compound	symmetry	method	remark	aggregate compressional wave velocity VP [km s⁻¹]	transverse acoustic velocity vT in polycrystalline form [km s⁻¹]	Debye temperature ΘD from the average sound velocity [K]	experiment
cubic intermetallic RhZn7	Fm-3m	DFT (PBEsol)	-	4.617	2.252	315.6	-
monoclinic intermetallic TiCo5	Cm	DFT (PBEsol)	-	6.221	3.185	478.6	-
tetragonal intermetallic Ni2PdAl	P4/mmm	DFT (r2SCAN)	-	6.029	3.206	463.1	-
cubic InTe (indium telluride)	Fm-3m	MACE-MPA-0 (machine-learned potential)	-	2.942	1.524	161.4	InTe (I4/mcm): Debye temperature = 169 K (single crystal, calorimetric, T^3 term of the specific heat)
Al4NPAs2	P-4m2	DFT (PBEsol)	-	6.738	3.709	466.7	-
cubic Mn6FeInO2 (manganese iron indium oxide)	Fm-3m	PET-OMat-S (machine-learned potential)	-	4.444	2.210	289.5	-
cubic Sr2SnPtO6 (strontium tin platinum oxide)	Fm-3m	DFT (PBEsol)	-	6.040	3.338	472.5	-
orthorhombic Al4B3Sb7	Imm2	DFT (r2SCAN)	-	5.176	3.063	348.6	-
D022 Ni3Al	-	DFT (PBEsol)	-	6.280	3.142	472.6	Ni3Al (Pm-3m): Debye temperature = 360 K (X-ray diffraction)
orthorhombic intermetallic Fe2Co3PtNi2	Pmm2	DFT (r2SCAN)	-	5.484	2.791	410.4	-
cubic PdP2 (palladium phosphide)	Pa-3	optB88-vdW	-	6.641	3.933	511.6	-
CsGaCl3	Fm-3m	DFT (r2SCAN)	-	3.291	1.801	194.7	-
cubic intermetallic TiFeCo4	F-43m	PET-OMat-S (machine-learned potential)	-	5.795	2.955	429.5	-
cubic ReW3O12 (rhenium tungsten oxide)	Im-3m	DFT (PBEsol)	-	7.739	4.299	597.7	-
orthorhombic intermetallic Ni6Cu2Zn	Fmmm	DFT (r2SCAN)	-	5.685	2.969	445.4	-
cubic Pb6SiS8	F-43m	MACE-MPA-0 (machine-learned potential)	-	2.539	1.526	154.3	-
cubic intermetallic Ir7Zn	Fm-3m	DFT (r2SCAN)	-	5.322	2.995	410.5	-
monoclinic intermetallic FePd8Cu2	C2/m	DFT (PBEsol)	-	4.989	2.392	333.6	-
CaIn3	Pm-3m	DFT (PBEsol)	-	3.440	1.932	219.1	-
cubic Bi2Pb2O7 (bismuth lead oxide)	Fd-3m	MACE-MPA-0 (machine-learned potential)	-	4.629	2.436	327.8	-
cubic K4Ta3NbO12 (potassium tantalum niobium oxide)	Im-3m	MACE-MPA-0 (machine-learned potential)	-	7.150	4.206	587.9	-
cubic intermetallic LaMgAl4	F-43m	MACE-MPA-0 (machine-learned potential)	doubtful: the cell is unstable against strain in DFT	4.789	2.217	269.9	-
tetragonal intermetallic NiPd2Fe	P4/mmm	DFT (r2SCAN)	-	5.393	2.784	392.0	-
Heusler TiRu2Ga	-	PET-OMat-S (machine-learned potential)	-	5.824	2.974	409.5	-
cubic GaS (gallium sulfide)	Fm-3m	PET-MAD-S 1.6 (machine-learned potential)	-	5.160	2.776	355.0	GaS (hexagonal, P63/mmc): Debye temperature = 215 K
half-Heusler ScNiSb	F-43m	AM05+U	-	5.453	3.164	400.2	-
CeNi2In	Fm-3m	SevenNet-0 (machine-learned potential)	-	3.715	1.337	173.3	-
cubic Sr2NbIrO6 (strontium niobium iridium oxide)	Fm-3m	SevenNet-l3i5 (machine-learned potential)	-	6.100	2.951	418.7	-
BaYPt4	F-43m	MACE-MPA-0 (machine-learned potential)	-	3.538	1.642	201.4	-
Ru7Ni	Fm-3m	DFT (PBEsol)	-	6.932	3.975	558.3	-
cubic intermetallic LuAuPd4	F-43m	PET-OMat-S (machine-learned potential)	-	3.994	1.969	254.0	-
cubic intermetallic MoFe4Au	F-43m	EAM (force field)	-	5.350	2.760	389.4	-